Calculated properties

MACE-MPA-0 (machine-learned potential) gives TaMoO4 (Cmmm) a G_VRH of 72.30 GPa, a VRH Young's modulus of 195.3 GPa, a ν (Hill average) of 0.351, a polycrystalline longitudinal elastic wave velocity vl of 6.444 km s⁻¹, a transverse elastic wave velocity in the polycrystal of 3.090 km s⁻¹ and a θD from the mean sound velocity of 446.2 K. PET-OMat-S (machine-learned potential) predicts that Li2Cr3SO8 (R-3m) has a G_VRH of 66.63 GPa, a VRH Young's modulus of 168.8 GPa, an elastic tensor component C11 of 197.8 GPa, an elastic tensor component C12 of 78.76 GPa, an elastic tensor component C13 of 67.28 GPa and an elastic tensor component C33 of 267.8 GPa. DFT-PBEsol gives Bi3Sb (Pm) a G_VRH of 17.29 GPa, a VRH Young's modulus of 45.34 GPa, a ν (Hill average) of 0.311, a polycrystalline longitudinal elastic wave velocity vl of 2.606 km s⁻¹, a transverse elastic wave velocity in the polycrystal of 1.365 km s⁻¹ and a θD from the mean sound velocity of 141.0 K. PET-OMat-S (machine-learned potential) predicts that LiCrSSe (R3m) has a G_VRH of 31.73 GPa, a VRH Young's modulus of 79.92 GPa, an elastic tensor component C11 of 127.8 GPa, an elastic tensor component C12 of 34.39 GPa, an elastic tensor component C13 of 25.37 GPa and an elastic tensor component C33 of 84.57 GPa. PET-MAD-S 1.6 (machine-learned potential) gives InGaAl4N6 (Cm) a G_VRH of 109.2 GPa, a VRH Young's modulus of 275.3 GPa, a ν (Hill average) of 0.260, a Vickers hardness HV from an empirical formula of 16.49 GPa, a polycrystalline longitudinal elastic wave velocity vl of 8.581 km s⁻¹ and a transverse elastic wave velocity in the polycrystal of 4.885 km s⁻¹. PET-OMAD-S (machine-learned potential) predicts that Sc2InN3 (I4/mmm) has a G_VRH of 122.3 GPa, a VRH Young's modulus of 302.4 GPa, an elastic tensor component C11 of 381.7 GPa, an elastic tensor component C12 of 80.84 GPa, an elastic tensor component C13 of 120.3 GPa and an elastic tensor component C33 of 312.7 GPa. MACE-MPA-0 (machine-learned potential) predicts that NbMoN2 (P-6m2) has a G_VRH of 139.0 GPa, a VRH Young's modulus of 366.9 GPa, an elastic tensor component C11 of 503.8 GPa, an elastic tensor component C12 of 255.1 GPa, an elastic tensor component C13 of 249.2 GPa and an elastic tensor component C33 of 538.9 GPa. Stillinger-Weber (force field) predicts that Cd4Hg2STe5 (P3m1) has a G_VRH of 19.37 GPa, a VRH Young's modulus of 50.92 GPa, an elastic tensor component C11 of 74.73 GPa, an elastic tensor component C12 of 33.66 GPa, an elastic tensor component C13 of 29.73 GPa and an elastic tensor component C33 of 75.79 GPa. PET-OMat-S (machine-learned potential) predicts that silicon-III has a G_VRH of 50.93 GPa, a VRH Young's modulus of 126.7 GPa, a relative total energy (Cmcm phase taken as zero) of 65.30 meV/atom, a ν (Hill average) of 0.244, a Vickers hardness HV from an empirical formula of 7.690 GPa and a polycrystalline longitudinal elastic wave velocity vl of 7.705 km s⁻¹. Experimentally, Si (Fd-3m) has a shear modulus of 64.1 GPa, a Young's modulus of 162 GPa, a Poisson's ratio of 0.28 (298 K) and a longitudinal speed of sound of 9.04 km/s. Experimentally, Si (diamond, Fd-3m) has a Knoop hardness of 1150 kgf/mm² (300 K). revPBE gives AgCoO2 (silver cobalt oxide) (R-3m) (keeping the NaCoO2 lattice) a G_VRH of 39.93 GPa, a VRH Young's modulus of 113.6 GPa, an elastic tensor component C11 of 336.5 GPa, an elastic tensor component C12 of 168.3 GPa, an elastic tensor component C13 of 220.3 GPa and an elastic tensor component C33 of 293.3 GPa. PET-OMat-S (machine-learned potential) gives InBSb2 (P3m1) a G_VRH of 15.50 GPa, a VRH Young's modulus of 41.79 GPa, an elastic tensor component C11 of 57.77 GPa, an elastic tensor component C12 of 25.46 GPa, an elastic tensor component C13 of 50.30 GPa and an elastic tensor component C33 of 98.63 GPa. EAM (force field) gives NiPd (P4/nmm) a G_VRH of 51.32 GPa, a VRH Young's modulus of 139.0 GPa, an elastic tensor component C11 of 241.5 GPa, an elastic tensor component C12 of 96.80 GPa, an elastic tensor component C13 of 142.5 GPa and an elastic tensor component C33 of 187.4 GPa. PET-MAD-S 1.6 (machine-learned potential) gives BeCdSeTe (P3m1) a G_VRH of 24.52 GPa, a VRH Young's modulus of 63.42 GPa, an elastic tensor component C11 of 81.23 GPa, an elastic tensor component C12 of 34.56 GPa, an elastic tensor component C13 of 28.54 GPa and an elastic tensor component C33 of 119.0 GPa. MACE-MPA-0 (machine-learned potential) gives ZnInAlO4 (Imma) a G_VRH of 73.80 GPa and a VRH Young's modulus of 191.8 GPa. DFT-PBE gives SnSiO4 (Cmmm) a G_VRH of 95.13 GPa and a VRH Young's modulus of 247.2 GPa. MACE-MPA-0 (machine-learned potential) predicts that AgZn2InSe4 (Cm) has a G_VRH of 16.60 GPa and a VRH Young's modulus of 44.61 GPa. MACE-MPA-0 (machine-learned potential) gives MoCo3Ge4 (R3) a G_VRH of 77.56 GPa, a VRH Young's modulus of 199.2 GPa, an elastic tensor component C11 of 242.8 GPa, an elastic tensor component C12 of 95.19 GPa, an elastic tensor component C13 of 104.4 GPa and an elastic tensor component C33 of 299.8 GPa. PET-MAD-S 1.6 (machine-learned potential) gives ScInN2 (P4/mmm) a G_VRH of 125.4 GPa, a VRH Young's modulus of 310.0 GPa, an elastic tensor component C11 of 391.4 GPa, an elastic tensor component C12 of 76.33 GPa, an elastic tensor component C13 of 125.5 GPa and an elastic tensor component C33 of 324.9 GPa. EAM (force field) predicts that FePtNi6 (P4/mmm) has a G_VRH of 70.98 GPa, a VRH Young's modulus of 188.9 GPa, an elastic tensor component C11 of 241.7 GPa, an elastic tensor component C12 of 158.3 GPa, an elastic tensor component C13 of 163.8 GPa and an elastic tensor component C33 of 218.4 GPa. DFT-PBE predicts that Cd4HgS5 (I-4) has a G_VRH of 16.35 GPa, a VRH Young's modulus of 44.49 GPa, an elastic tensor component C11 of 70.83 GPa, an elastic tensor component C12 of 41.76 GPa and an elastic tensor component C13 of 46.88 GPa. PET-OMat-S (machine-learned potential) gives Zn4Te2SSe (P1) a G_VRH of 24.48 GPa, a VRH Young's modulus of 63.24 GPa, a largest normal-mode wavenumber at the simulation cell's Brillouin-zone center of 259.8 1/cm, an energy difference ΔE with respect to the Amm2 ordered configuration of -1.915 meV/atom, a ν (Hill average) of 0.291 and a polycrystalline longitudinal elastic wave velocity vl of 4.042 km s⁻¹. SevenNet-0 (machine-learned potential) predicts that Ca2TiNbO6 (Pmm2) has a G_VRH of 45.41 GPa, a VRH Young's modulus of 121.8 GPa, a ν (Hill average) of 0.341, a polycrystalline longitudinal elastic wave velocity vl of 6.763 km s⁻¹, a transverse elastic wave velocity in the polycrystal of 3.319 km s⁻¹ and a θD from the mean sound velocity of 474.8 K. DFT-PBEsol predicts that La2ScAlO6 (P21/c) has a G_VRH of 92.97 GPa and a VRH Young's modulus of 237.1 GPa. MACE-MPA-0 (machine-learned potential) predicts that CoPdPt (I4mm) has a G_VRH of 87.87 GPa, a VRH Young's modulus of 231.2 GPa, an elastic tensor component C11 of 354.1 GPa, an elastic tensor component C12 of 107.0 GPa, an elastic tensor component C13 of 167.8 GPa and an elastic tensor component C33 of 284.7 GPa. Stillinger-Weber (force field) predicts that HgZn3S2Te2 (P3m1) has a G_VRH of 30.10 GPa, a VRH Young's modulus of 80.22 GPa, an elastic tensor component C11 of 135.7 GPa, an elastic tensor component C12 of 69.06 GPa, an elastic tensor component C13 of 51.18 GPa and an elastic tensor component C33 of 111.8 GPa. PET-OMAD-S (machine-learned potential) gives Nb3W3Al2 (R32) a G_VRH of 86.06 GPa, a VRH Young's modulus of 224.5 GPa, an elastic tensor component C11 of 301.6 GPa, an elastic tensor component C12 of 130.7 GPa, an elastic tensor component C13 of 143.6 GPa and an elastic tensor component C33 of 284.4 GPa. PET-OMat-S (machine-learned potential) gives BaCuFeAs2 (F222) a G_VRH of 27.65 GPa, a VRH Young's modulus of 69.53 GPa, a largest normal-mode wavenumber at the simulation cell's Brillouin-zone center of 228.7 1/cm, a ν (Hill average) of 0.257, a polycrystalline longitudinal elastic wave velocity vl of 3.640 km s⁻¹ and a transverse elastic wave velocity in the polycrystal of 2.081 km s⁻¹. MACE-MPA-0 (machine-learned potential) predicts that Pd2NiAg2Cu7 (Pmm2) has a G_VRH of 45.09 GPa, a VRH Young's modulus of 121.3 GPa, a ν (Hill average) of 0.345, a polycrystalline longitudinal elastic wave velocity vl of 4.466 km s⁻¹, a transverse elastic wave velocity in the polycrystal of 2.174 km s⁻¹ and a θD from the mean sound velocity of 305.3 K. SevenNet-l3i5 (machine-learned potential) gives Cd2Mg2S3Se (Cm) a G_VRH of 16.49 GPa, a VRH Young's modulus of 44.60 GPa, a ν (Hill average) of 0.352, a polycrystalline longitudinal elastic wave velocity vl of 4.461 km s⁻¹, a transverse elastic wave velocity in the polycrystal of 2.130 km s⁻¹ and a θD from the mean sound velocity of 242.0 K. DFT (LDA) gives CuAu-ordered InGaSb2 (P-4m2) (remark: doubtful: the k-mesh, or the interpolation on it, may be too coarse) a G_VRH of 23.86 GPa, a VRH Young's modulus of 61.85 GPa, an elastic tensor component C11 of 82.20 GPa, an elastic tensor component C12 of 30.22 GPa, a ν (Hill average) of 0.296 and a Vickers hardness HV from an empirical formula of 3.603 GPa. PET-OMat-S (machine-learned potential) gives LaFe3Sn2 (P6/mmm) a G_VRH of 48.03 GPa, a VRH Young's modulus of 119.1 GPa, an elastic tensor component C11 of 150.2 GPa, an elastic tensor component C12 of 59.78 GPa, an elastic tensor component C13 of 30.56 GPa and an elastic tensor component C33 of 146.1 GPa. DFT-PBE predicts that B1 sodium bromide has a G_VRH of 11.15 GPa, a VRH Young's modulus of 28.05 GPa, an energy relative to the CsCl-type phase of -151.0 meV/atom, a ν (Hill average) of 0.258, a polycrystalline longitudinal elastic wave velocity vl of 3.317 km s⁻¹ and a transverse elastic wave velocity in the polycrystal of 1.894 km s⁻¹. In the lab, it shows a shear modulus of 11 GPa (cubic, 293 K, polycrystalline average calculated from single-crystal elastic data), a Young's modulus of 28 GPa (cubic, polycrystal, 293 K), a Poisson's ratio of 0.26 (cubic, polycrystal, 293 K), a longitudinal speed of sound of 3.357 km/s (rock salt, 298 K, Hill average of single-crystal elastic constants, ultrasonic pulse) and a transverse speed of sound of 1.885 km/s (298 K).